1. Al: BLYP volume 17.4 Å³ per atom; vs measured: volume = 16.41 Å³/atom (diffraction)
2. La$_{4}$Cu$_{6}$MnS$_{10}$ (space group No. 2): DFT-PBE volume 19.5 Å³ per atom; vs measured: volume = 19.36 Å³/atom (diffraction)